Calculated properties

Calculations on Sr2CuN2O8 (C2/m, monoclinic) with DFT-PBEsol (remark: doubtful) yield a volume of 12.7 Å^3/atom.
With DFT-PBEsol, we obtain for Pd5PbP (P4/mmm) a volume of 15.8 Å^3/atom.
With DFT (r2SCAN), we obtain for Sr2PtAl (R3m) a volume of 34.1 Å^3/atom.
Calculations on the indium bismuth telluride InBi2Te4 (R3m, rhombohedral) (R3m site ordering, fraction of unlike pairs = 10%) with r²SCAN+D3(BJ) yield a volume of 33.0 Å^3/atom.
Calculations on IrPbTe4 (P2/m) with r²SCAN+rVV10 yield a volume of 27.8 Å^3/atom.
With DFT-PBEsol, we obtain for sodium hexafluorotantalate (Fm-3m, cubic) (biaxially strained by +3% in the (111) plane) a volume of 19.1 Å^3/atom.
With DFT (r2SCAN), we obtain for Ti4Rh4As3P (Pm, monoclinic) a volume of 14.6 Å^3/atom.
With rev-vdW-DF2, we obtain for W2MoSe3STe2 (P1, triclinic) (Cm site ordering, fraction of unlike pairs = 42%) a volume of 21.8 Å^3/atom.
Calculations on intermetallic WCoPt2 (P4/mmm, tetragonal) with EAM (force field) (remark: not the ground state) yield a volume of 14.6 Å^3/atom.
Calculations on Rh (Fm-3m) with DFT (r2SCAN) yield a volume of 13.7 Å^3/atom. Experimentally, Rh (Fm-3m) has a volume of 13.75 Å³/atom (diffraction).
Calculations on neptunium(III) bromide (P6_3/m, hexagonal) (biaxially strained by +0.8% in the (0001) plane) with CHGNet 0.3.0 (machine-learned potential) (remark: doubtful: it relaxed to a cell whose proportions differ from the given one's by over 8%) yield a volume of 32.9 Å^3/atom. Experimentally, unstrained NpBr3 (P63/m) has a volume of 29.73 Å³/atom (diffraction).
With DFT-PBEsol, we obtain for the zirconium iron antimonide Zr6FeSb2 (P-62m, hexagonal) a volume of 20.6 Å^3/atom.